DFT results

PET-OMat-S (machine-learned potential) gives cubic Pt2CoFe [Fm-3m] (remark: not the ground state) a volume of 13.8 Å³/atom.

As measured, AgI (P6mm) has a volume of 34.45 Å³/atom (diffraction). DFT-r2SCAN gives AgI [Fm-3m] a volume of 28.9 Å³/atom.

DFT-PBEsol gives orthorhombic WNbO5 [Amm2] (-2.4% (001) biaxial strain) a volume of 13.1 Å³/atom.

CHGNet 0.3.0 (machine-learned potential) gives orthorhombic GeSnSSe [Amm2] (at a pressure of 6 GPa) a volume of 20.9 Å³/atom.

DFT-PBEsol gives rhombohedral TiHfCd2O6 [R3] (+2% (0001) biaxial strain) a volume of 12.1 Å³/atom.

rev-vdW-DF2 gives trigonal SnC [P3m1] a volume of 16.7 Å³/atom.

PET-OMat-S (machine-learned potential) gives rhombohedral AlGaNP [R3m] (at a pressure of 10 GPa) a volume of 14.3 Å³/atom.

rev-vdW-DF2 gives rhombohedral ordered Ti0.5Zr0.5C [R-3m] a volume of 11.5 Å³/atom.

DFT-PBEsol gives RbWO3 [Pm-3m] a volume of 12.5 Å³/atom.

DFT-PBE predicts that hexagonal AlTi6BSb [P-6] has a volume of 16.2 Å³/atom.

SevenNet-0+D3(BJ) (machine-learned potential) predicts that 3R-MoSSe (+2% (0001) biaxial strain) has a volume of 18.8 Å³/atom.

PW91 predicts that Hg5S4Se [R3m] has a volume of 26.8 Å³/atom.

In the lab, GeO2 (P42/mnm) at ambient pressure shows a volume of 9.22 Å³/atom (diffraction). rigid-ion Morse (force field) predicts that rutile GeO2 [P42/mnm] (at 12 GPa) has a volume of 9.0 Å³/atom.

DFT-PBE gives cubic Ba3SiO [Pm-3m] a volume of 31.9 Å³/atom.

MACE-MPA-0+D3(BJ) (machine-learned potential) predicts that inverse spinel MgGa2O4 [Imma] has a volume of 10.3 Å³/atom.

As measured, unstrained Ga2Th (P6/mmm) has a volume of 22.17 Å³/atom (diffraction). PET-OMat-S (machine-learned potential) predicts that hexagonal Ga2Th [P6/mmm] (-1.5% (0001) biaxial strain) has a volume of 22.0 Å³/atom.